| Crystal | Space group | System | experimental value | Functional | Remark | Result |
|---|---|---|---|---|---|---|
| monoclinic Ga$_{2}$S$_{3}$ | - | point defect Na$_{\mathrm{Ga}}$ (site 1 of 2), 6.25% Na substitution | - | HSE06 hybrid DFT | - | length of lattice vector a 11.60 Å; lattice parameter b 6.431 Å; c-axis lattice parameter 7.047 Å; ⟨d⟩ from the doped site to its 4 NNs 2.670 Å; volumetric strain based on volume per atom 1.545 % |
| orthorhombic Bi3 Nb1 O7 | No. 20 | point defect V$_{\mathrm{O}}$ (q = 0) (site 3 of 5), 44-atom simulation cell, with respect to the elemental phases | - | vdW-DF2 | doubtful: it includes the strain energy of another functional's geometry | formation enthalpy 4.0 eV |
| tetragonal Co1 Ge1 Zr1 | No. 129 | (001) face, 12.8 Å slab | - | DFT (PBEsol) | - | electronic density of states near the Fermi level (within about 0.2 eV) 0.836 states/eV per atom |
| Zn4SSe2Te | R3m | (11-20) surface, 8.0 Å film | - | vdW-DF3-opt2 | - | ionization potential (IP) 5.7 eV |
| V5Mn6Al | Immm | neutral Mn vacancy (next to 2 Al, 6 Mn and 6 V), 24-atom cell, from the pure elements | - | PET-OMat-S (machine-learned potential) | - | formation enthalpy 2.3 eV |
| orthorhombic SiSe$_{2}$ | - | point defect Pt$_{\mathrm{Si}}$, 1/12 substitution | undoped SiSe2 (phase not stated): band gap = 2.4 eV | r2SCANh | - | theoretical largest eigenvalue gap in the neighborhood of the Fermi level 1.453 eV; theoretical E$_{LUMO}$ − E$_{HOMO}$ 1.453 eV |
| monoclinic O4 Si1 Sr2 | No. 11 | (110) face, 7.7 Å slab | - | SCAN+rVV10 | - | electron affinity χ 0.8 eV |
| orthorhombic In1 Ti4 | No. 71 | - | - | HSE06 hybrid DFT | - | theoretical band gap 0.0 eV |
| orthorhombic Pt3 W1 | No. 59 | (100) face, 9.1 Å slab | - | MS-PBEl | doubtful: it includes the strain energy of another functional's geometry | surface energy γ 2.1 J/m^2 |
| rhombohedral Al4 C6 Hf2 Zr1 | No. 160 | point defect Pb$_{\mathrm{Al}}$ (site 3 of 4), 1/16 substitution | - | HSE03 | - | electronic density of states near the Fermi level (within about 0.4 eV) 0.082 states/eV per atom |
| orthorhombic B2 Ti1 W1 | No. 38 | - | - | HSE06 hybrid DFT | - | electronic density of states near the Fermi level (within about 0.4 eV) 0.170 states/eV per atom |
| Nb5Ru3 | P4/mmm | - | - | r2SCAN meta-GGA | - | atomic volume 16 Å³/atom |
| tetragonal Mo1 Nb1 O5 | No. 129 | - | - | r2SCAN+rVV10 | doubtful: it includes the strain energy of another functional's geometry | enthalpy of formation -2.4 eV/atom |
| hexagonal Ga1 O3 Sc1 | No. 185 | - | - | HSE06 hybrid DFT | - | theoretical band gap 5.0 eV |
| trigonal Ta3 Ti1 V8 | No. 156 | point defect Vac$_{\mathrm{V}}$ (q = 0) (site 1 of 4), 36-atom simulation cell, with respect to the elemental phases | - | HSE06 hybrid DFT | doubtful: it includes the strain energy of another functional's geometry | formation enthalpy 2.9 eV |
| Ag3CuAl2 | P4mm | (110) surface, 4.3 Å film | - | r2SCAN meta-GGA | doubtful | electronic density of states near the Fermi level (within about 0.2 eV) 0.412 states/eV per atom |
| monoclinic S1 Se1 Zr1 | No. 6 | point defect Ta$_{\mathrm{Zr}}$ (next to 4 S and 2 Se), 1/8 substitution | - | HSE06+D3(BJ) | doubtful: it includes the strain energy of another functional's geometry | ΔE$_{sub}$ 2.4 eV |
| rhombohedral Cu1 In1 S2 | No. 160 | - | Cu1 In1 S2 (I-42d): volume = 21.22 Å³/atom (diffraction) | DFT (PBEsol) | - | atomic volume 21 Å³/atom |
| monoclinic S8 Sn1 Ti2 Zr1 | No. 10 | point defect Sn$_{\mathrm{i}}$ (q = 0), 24-atom simulation cell, with respect to the elemental phases | - | DFT-LDA | doubtful: it includes the strain energy of another functional's geometry | formation enthalpy -0.5 eV |
| CsCl-type USb | - | (110) face, 7.8 Å slab | - | DFT-LDA | doubtful: it includes the strain energy of another functional's geometry | surface energy γ 1.1 J/m^2 |
| tetragonal Cu1 Pd12 Sb3 | No. 123 | point defect Sb$_{\mathrm{Pd}}$ (q = 0) (site 4 of 5), periodic cell with 32 atoms | - | r2SCAN meta-GGA | - | mean outward displacement of first-shell atoms from the defect site 0.037 Å; maximum host-atom displacement Δr$_{max}$ 0.378 Å |
| tetragonal Ba2 Cr1 F1 O3 | No. 129 | (100) face, 7.9 Å slab | - | r2SCAN meta-GGA | - | electron affinity χ 1.1 eV |
| B2 Mo1 Ni1 | - | (001) thin film, roughly 13 angstroms thick, using the ordered phase's crystallographic axes | - | rev-vdW-DF2 | - | electronic density of states near the Fermi level (within about 0.2 eV) 0.322 states/eV per atom |
| tetragonal Ba3 La1 Mg4 | No. 123 | (110) face, 11.7 Å slab | - | HSE06 hybrid DFT | - | theoretical band gap 0.0 eV |
| rhombohedral Br2 Cs1 K1 O8 | No. 166 | - | - | r2SCAN meta-GGA | - | electron effective mass m* 0.81 m_e |
| Zn2HfO4 | C2/m | - | - | HSE06 hybrid DFT | - | enthalpy of formation -2.4 eV/atom |
| monoclinic Al6 Nb1 Ni3 Ta2 | No. 8 | point defect V$_{\mathrm{Ni}}$ (q = 0) (next to 4 Al, 3 Ni and 4 Ta), periodic cell with 36 atoms | - | optB88-vdW | - | electronic density of states near the Fermi level (within about 0.4 eV) 0.664 states/eV per atom |
| rhombohedral Ag3 P1 S3 | No. 161 | - | - | MACE-MPA-0 (machine-learned potential) | doubtful: it relaxed to a cell whose proportions differ from the given one's by over 8% | C$_{44}$ 6.79 GPa; highest zone-center phonon frequency of the computed cell 407.7 cm-1; Poisson's ratio from the Hill-averaged bulk and shear moduli 0.386; longitudinal sound velocity v$_{l}$ (polycrystalline) 2.967 km/s; S-wave velocity of the polycrystalline material 1.281 km/s; elastic Debye temperature θ$_{D}$ 154.1 K |
| monoclinic Nb10 Ti1 | No. 12 | (001) face, 12.3 Å slab | - | r2SCAN+D3(BJ)-ATM | - | surface energy γ 2.8 J/m^2 |
| tetragonal ordered Ca$_{4}$Sb$_{2.5}$P$_{0.5}$ | No. 82 | point defect V$_{\mathrm{Sb}}$ (q = 0) (site 1 of 2), periodic cell with 28 atoms | - | GAM | - | electronic density of states near the Fermi level (within about 0.4 eV) 0.361 states/eV per atom |
| tetragonal Au5 Cu1 Mn1 | No. 123 | point defect Mn$_{\mathrm{i}}$ (q = 0), 28-atom simulation cell, with respect to the elemental phases | - | r2SCAN meta-GGA | - | formation enthalpy -0.4 eV |
| α′-Ag3In | Pm-3m | (311) surface, 5.0 Å film | - | DFT (PBEsol) | - | surface energy γ 0.9 J/m^2 |